- HfLaO6Sb in P312, -0.5% equibiaxial strain in (11-20): r2SCAN out-of-plane strain normal to (11-20) 0.456 %
- Nb5Si3 in I4/mcm, -3.6% equibiaxial strain in (110): MACE-MPA-0 (machine-learned potential) energy relative to the unstrained structure 61.98 meV/atom, average in-plane stress (σxx + σyy)/2 (tensile > 0) -17.78 GPa
- Li3NpO4 in Fmmm: PBEsol cell volume per atom 10.3 Å^3/atom
- Cl5MnTl3 in I4/mcm: HISS ΘD (elastic) 131.1 K
- In2SbTe3Tl2 in Imm2: HSE06 (remark: doubtful: it includes the strain energy of another functional's geometry) formation energy -0.21 eV atom⁻¹
- Cd3Mg4SSe6 in Cm: r2SCAN conduction-band effective mass 0.19 m_e
- ScNi3Ga2 in P63/mmc, -2% uniaxial strain along [0001]: HISS+SOC near-Fermi-level density of states (DOS, window half-width ≈ 0.4 eV) 0.306 states/eV per atom
- AgAu7PdSn3 in Imm2: PBEsol near-Fermi-level density of states (DOS, window half-width ≈ 0.4 eV) 0.285 states/eV per atom
- PtPdHgIn in Pmmm: optPBE-vdW near-Fermi-level density of states (DOS, window half-width ≈ 0.2 eV) 0.469 states/eV per atom, average electron speed at the Fermi level 6.470 10⁵ m/s
- C28H24N2O4S4 in P-1: rVV10 conduction-band effective mass 2.13 m_e
- Pb2HgO2Cl2 in C2/m: DSH strong-absorption edge at α = 10 × 10⁴ cm⁻¹ 4.591 eV, reflectivity R(λ = 589 nm) 13.97 %, refractive index at 589 nm 2.194, imaginary part of the refractive index at 589 nm 0.000, refractive index at 193 nm 2.583, imaginary part of the refractive index at 193 nm 1.337
- AlB2 in P6/mmm: PBEsol cell volume per atom 8.5 Å^3/atom
- NaCuNiSe2 in Cm: PBEsol cell volume per atom 18.3 Å^3/atom
- Mo2CrPdN in P4/mmm: MACE-MPA-0 (machine-learned potential) cell volume per atom 13.2 Å^3/atom
- CuIr8 in I4/mmm: PBEsol lowest zone-centre optic mode frequency (negative when imaginary) 108.8 cm-1
- rutile GeO2 in P42/mnm: PBEsol cell volume per atom 9.4 Å^3/atom [expt.: volume = 9.21 Å³/atom (diffraction)]
- CdI3Na in R-3, +1% equibiaxial strain in (0001): PET-OMat-S (machine-learned potential) cell volume per atom 38.7 Å^3/atom
- Cd4N2Se in Cmcm: PBEsol cell volume per atom 16.9 Å^3/atom
- AuAg2Sb4 in C2/m: PET-OMAD-S (machine-learned potential) incompressibility 74 GPa
- I6Rb2Se in Fm-3m: HSE06 incompressibility 9 GPa
- Ir2NbSb2Y in Pmn21: r2SCAN+rVV10 (remark: doubtful: it includes the strain energy of another functional's geometry) formation energy -0.89 eV atom⁻¹
- AlNiRu2 in P4/mmm: PBEsol near-Fermi-level density of states (DOS, window half-width ≈ 0.2 eV) 0.911 states/eV per atom, average electron speed at the Fermi level 3.534 10⁵ m/s, shear modulus (VRH average) 121.1 GPa, modulus of elasticity (Hill average) 312.7 GPa, elastic modulus C11 458.1 GPa, elastic modulus C12 84.03 GPa
- C2N2O6S2 in C2/c, at p = 3 GPa: r2SCAN+D3(BJ) (remark: without LO-TO splitting) ω_max(Γ) 1731 cm-1
- As2Co5Y2 in P4/mmm: HSE06 (remark: doubtful: it includes the strain energy of another functional's geometry) formation energy -0.35 eV atom⁻¹